DFT results

crystal	symmetry	system	functional	result	expt.
Ag1 Gd1 Hg1 Pt1	F-43m, cubic	-	r²SCAN	N(E) within ~0.2 eV of E_F 0.483 states/eV per atom; average Fermi velocity 7.211 10⁵ m/s; DOS spin polarization near E_F 20.17 %; maximum site-projected spin moment 7.090 μB	-
C4 Nb1 W1 Zr2	C2/m, monoclinic	[100] axis strained uniaxially by +2.4%	r²SCAN	longest center-to-vertex distance in the Zr coordination polyhedron 2.347 Å; average lateral strain -0.550 %	-
Ge1 O8 Si3	Immm, orthorhombic	ε_biax = +2.25% in the (001) plane	MACE-MPA-0 (machine-learned potential)	E(ε) − E(0) 19.38 meV per atom; mean in-plane stress (negative in compression) 15.52 GPa	-
Al1 B1 P2	P3m1, trigonal	same cell size and shape as GaBP2	LDA	calculated E_g 0.36 eV	-
C1 N1 Zr3	R3c, rhombohedral	ε_biax = +3.6% in the (0001) plane	GGA-PBEsol	calculated E_g 0.00 eV	-
Al2 O6 Ti1 Y1	I-42m, tetragonal	-	GGA-PBE	maximum site-projected spin moment 0.870 μB	-
Li2H2OS	Pm	-	GGA-PBE	formation enthalpy -1.07 eV per atom	-
cadmium sulphide	F-43m, cubic	same cell size and shape as CdSe	PBE0	calculated E_g 2.28 eV	unstrained CdS (sphalerite, F-43m): band gap 2.4 eV
Pb1 Pd3 S4	Pmmm, orthorhombic	-	PET-OMat-S (machine-learned potential)	shear modulus (VRH average) 11.84 GPa; polycrystalline Young's modulus (Hill) 33.50 GPa	-
As1 K1 Mn1	P4/nmm, tetragonal	-	GGA-PBE	volume per atom 25.3 A^3/atom	-
Al2 Ba7 Cr2 Ge9	Fmm2, orthorhombic	-	GGA-PBE	maximum site-projected spin moment 3.260 μB	-
Bi2 Ga2 Ge1 Te7	P-3m1, trigonal	-	rev-vdW-DF2	formation enthalpy -0.16 eV per atom	-
Ge1 S1 Se1	-	two-dimensional crystal	r²SCAN+rVV10	calculated E_g 0.35 eV	-
potassium arsenide	Fm-3m, cubic	(110) in-plane biaxial strain of +2%, no out-of-plane cell relaxation	GLLB-SC	calculated minimum direct energy gap 2.657 eV	-
Fe3 Sn3 V2	Ibam, orthorhombic	-	GGA-PBE	unit-cell parameter a 9.900 Å; cell parameter along the b axis 10.14 Å; length of lattice vector c 5.161 Å	-
B2 LiPd	-	-	GGA-PBEsol	N(E) within ~0.2 eV of E_F 0.344 states/eV per atom; average Fermi velocity 7.377 10⁵ m/s	-
MoSSe	-	sheet	HSEsol	calculated minimum direct energy gap 2.100 eV	-
In6Ga2Se5S3	Pm	-0.8% biaxial strain in the (001) plane	PBE+D3(BJ)	electron effective mass m* 0.12 m_e	-
Hf1 Mo1 N3 Zr1	P3m1, trigonal	ε_biax = +1.2% in the (0001) plane	LDA	N(E) within ~0.4 eV of E_F 0.422 states/eV per atom; E(ε) − E(0) 5.009 meV per atom; mean in-plane stress (negative in compression) 6.391 GPa	-
strontium chloride	I4_1/amd, tetragonal	-	GGA-PBEsol	formation enthalpy -2.51 eV per atom	SrCl2 (Fm-3m): formation enthalpy -828.4 kJ/mol (298 K)
gold	Fm-3m, cubic	-	GGA-PBE	volume per atom 17.9 A^3/atom	volume 16.88 Å³/atom (293 K, diffraction)
Hf1 N2 Nb1	C2/m, monoclinic	-	PET-MAD-S 1.6 (machine-learned potential)	volume per atom 11.3 A^3/atom	-
Cu3 Li1	I4/mmm, tetragonal	-	rSCAN	N(E) within ~0.2 eV of E_F 0.287 states/eV per atom; average Fermi velocity 9.379 10⁵ m/s	-
Mo4Te7S	Cm	+1.5% biaxial strain in the (001) plane	HSE06@PBE	calculated minimum direct energy gap 1.256 eV	-